Computed values

compound & space group & system & functional & remark & theoretical band-gap energy [eV] & experiment \\
\hline
Mg3PSb & Cmme & - & PBE & - & 0.00 & - \\
Ba2ClP & R-3m, no. 166 & - & HSE06@PBE & - & 1.70 & - \\
AlGaN2(11-20) surface & R3m, no. 160 & 7.8 Å thin film & PBEsol & - & 1.90 & - \\
K4PtNiH4 & P4/mmm & (110) surface, 8.5 Å film & HSEsol & - & 1.01 & - \\
AlGa2N3(11-20) surface & P3m1, no. 156 & 8.0 Å thin film & HSE06 & - & 2.82 & AlGa2N3 (alloy, P63mc): band gap = 4.09 eV (film, photoluminescence peak) \\
anhydrite (calcium sulphate) & - & (100) slab, 3.5 Å thin film & LDA & - & 5.06 & - \\
matlockite-type BaClF(100) surface & - & 8.9 Å thin film & HSE06@PBE & - & 6.36 & - \\
InI (indium(I) iodide) & Cmcm, no. 63 & (001) slab, 11.7 Å thin film & HSE06 & - & 1.98 & - \\
Ir2P & Fm-3m & (111) surface, 16.1 Å film & LDA & - & 0.00 & - \\
NiPdSi2 & Pmm2, no. 25 & - & PBEsol & - & 0.00 & - \\
SnGe3O8 & C222 & - & HSE06@PBE & - & 3.51 & - \\
Ag2O4SiZn & Pc, no. 7 & - & mBJ & - & 2.21 & - \\
Lu2Pd2Pb & P4/mbm & (100) surface, 7.7 Å film & r2SCAN & - & 0.00 & - \\
AlNiRuTi(110) surface & P4mm, no. 99 & 8.7 Å thin film & PBEsol & - & 0.00 & - \\
AlAs2K2Na(010) surface & Ibam, no. 72 & 7.6 Å thin film & r2SCAN & - & 1.03 & - \\
C49 titanium disilicide(001) surface & Cmcm, no. 63 & 3.6 Å thin film & revPBE & - & 0.00 & bulk TiSi2 (C49, Cmcm): band gap = 0 eV (metallic, no gap) \\
InGaSe2 & P-3m1 & sheet, 1 layer & LDA & - & 1.49 & - \\
Sn3S2Se4 & Cm & sheet, 1 layer & LDA & - & 0.79 & - \\
FeSe2 & Pa-3 & (001) surface, 8.6 Å film & r2SCAN & doubtful & 0.69 & bulk FeSe2 (Pnnm): band gap = 0.9 eV \\
Mg2CdZn2Te5 & Imm2 & (010) surface, 8.9 Å film & HSE06 & - & 2.73 & - \\
2H-WSSe & P63mc & sheet, 1 layer & rev-vdW-DF2 & - & 1.79 & WSSe (P3m1): optical gap = 1.84 eV (film, 1 layer, photoluminescence band centre) \\
D022 Pd3Ta(100) surface & I4/mmm, no. 139 & 3.9 Å thin film & r2SCAN+rVV10 & - & 0.00 & - \\
WAlN2 & P3m1 & (11-20) surface, 5.9 Å film & rSCAN & - & 0.45 & - \\
Bi2O6Sr(11-20) surface & P-31m, no. 162 & 11.1 Å thin film & HSE06 & - & 2.39 & bulk Bi2O6Sr (P-31m): optical gap = 2.0 eV (diffuse reflectance) \\